triclinic Zr9VO20 (P1) / r²SCAN+U / ρ: 5.69 g/cm^3 / E_compound − E_competing phases: 49 meV per atom
olivine magnesium orthosilicate, oxygen monovacancy / the study of a defect (r²SCAN, against HSE06's band edges) / E_f(V_O) at E_F = E_VBM + E_g/2 in the O-poor limit: 1.60 eV
VRh3 (Pm-3m), (111) surface / r²SCAN / specific surface energy: 2.5 J/m²
tetragonal Hf4TiN4 (I4/m) / r²SCAN / ρ: 12.13 g/cm^3 / E_compound − E_competing phases: 53 meV per atom / crystal binding energy relative to isolated atoms: 7.19 eV/atom / DOS at E_F: 0.40 per eV per atom
monoclinic LiAg3Mn2O6(13-1) slab (C2/m), on: cation, u: Mn 4 / r²SCAN+U with 4 eV on Mn (remark: with the H2O split) / adsorption energy for H2O bound to a cationic metal or metalloid centre: -1.37 eV / H2O adsorption energy minus NH3 adsorption energy on a metal/metalloid cation: -0.33 eV
CaNi6Si4 (P-6m2), (20-21) surface, no spin / r²SCAN / specific surface energy: 1.5 J/m²
tetragonal LuBi2O4I (P4/mmm) / HSE / computed smallest valence-to-conduction band separation at the same k-point: 2.75 eV / computed band gap including spin-orbit coupling: 1.78 eV
tetragonal In2SnS (I-42d) / r²SCAN+rVV10 / average volume per atom: 31 Å3/atom
Al2IrO6 (P42/mnm) / r²SCAN / crystal elongation from the Wulff construction: 1.81 / ECS flatness: 1 / weighted surface energy of the Wulff shape: 1.25 J/m² / formation energy of a 5 nm nanoparticle: -2.027 eV/atom / {001} Wulff area fraction: 0.6 %
tetragonal CdIn2SnP4 (I-42m) / HSE06+D3 / average volume per atom: 25 Å3/atom
monoclinic Ba2GeSi3O10 (P21) / r²SCAN+rVV10 / ρ: 4.05 g/cm^3 / E_compound − E_competing phases: 23 meV per atom / crystal binding energy relative to isolated atoms: 6.19 eV/atom
GaAlO3 (Pna21) / HSE / HSE06 Fermi surface complexity factor for electrons: 1 / minimum eigenvalue of the electron effective mass tensor at the HSE06 level: 0.34 m_0 / largest principal electron effective mass (HSE06): 0.34 m_0 / minimum vertical separation between the two lowest conduction bands near the CBM (HSE06): 2.3 eV / assured Fermi surface complexity factor for electrons from HSE06: 1 / assured electron density-of-states effective mass (HSE06): 0.33 m_0
Cu2MgGeSe4 (I-42m) / an optimally tuned hybrid (PBE-based) / tuned fraction of short-range exact exchange: 26.8 % / Wannier function spread (tuning orbital): 0.74 Å²
orthorhombic LiCuIrO4 (Imma) / r²SCAN / average volume per atom: 11 Å3/atom
rhombohedral CeSiO (R-3m) / r²SCAN / average volume per atom: 19 Å3/atom
tetragonal Co3Pd5 (P4/mmm) / r²SCAN / total magnetic moment per atom: 1.0 Bohr magnetons per atom
monoclinic MgXe7I8F56(100) slab (C2/m) / r²SCAN+rVV10 (remark: perhaps lowered by a distortion) / specific surface energy: 0.2 J/m²
Pd8SbAs2 (C2/m) / r²SCAN / total magnetic moment per atom: 0.0 Bohr magnetons per atom
rhombohedral Cu4SnP10 (R3m) / r²SCAN+rVV10 / E_f: -0.2 eV/atom
triclinic Cd8Zn3PdTe12 (P1) / r²SCAN+rVV10 / average volume per atom: 32 Å3/atom
orthorhombic Si2Se (Cmcm) / r²SCAN / total magnetic moment per atom: 0.0 Bohr magnetons per atom
tetragonal CaMgGa3 (I-4m2) / r²SCAN / total magnetic moment per atom: 0.0 Bohr magnetons per atom
tetragonal CdBeTe2 (I-42d) / r²SCAN+rVV10 / ρ: 5.61 g/cm^3 / E_compound − E_competing phases: 17 meV per atom / crystal binding energy relative to isolated atoms: 3.01 eV/atom
gamma′-trinickel aluminide (Pm-3m) / r²SCAN / maximum local moment m_max: 0.37 Bohr magnetons / saturation magnetization: 0.24 T / modulus of the electron spin polarization P(E_F): 60 % / lowest energy among non-FM spin configurations, referenced to FM: 28 meV per magnetic atom; vs expt.: ordered moment 0.075 μB (cubic Cu3Au type (L1_2), for Ni, magnetisation), saturation moment per atom 0.0575 μB (L12)
GaO (Imm2), interstitial In / r²SCAN, against HSE06's band edges / donor ionization energy ΔE_D from the conduction band edge: 0.16 eV / trap depth of the deepest defect level, relative to the nearest band edge: 0.16 eV
orthorhombic Mo3CoB3(130) slab (Cmcm), no spin / r²SCAN / workfunction: 4.8 eV
triclinic LiScB2O5 (P-1) / HSE / computed electronic band gap: 5.8 eV
monoclinic Zn16VW7O32(110) slab (C2) / r²SCAN+U / specific surface energy: 0.5 J/m²
Ta3MnPt12 (Im-3m), (111) surface / r²SCAN / workfunction: 5.2 eV
hexagonal Cu2Si(10-11) slab (P-62m) / r²SCAN / specific surface energy: 0.8 J/m²
orthorhombic Ti2BeB3(012) slab (Pmm2) / r²SCAN / specific surface energy: 3.1 J/m²
Sr-åkermanite (strontium magnesium disilicate) / r²SCAN / ρ: 3.68 g/cm^3 / E_compound − E_competing phases: -18 meV per atom / crystal binding energy relative to isolated atoms: 6.12 eV/atom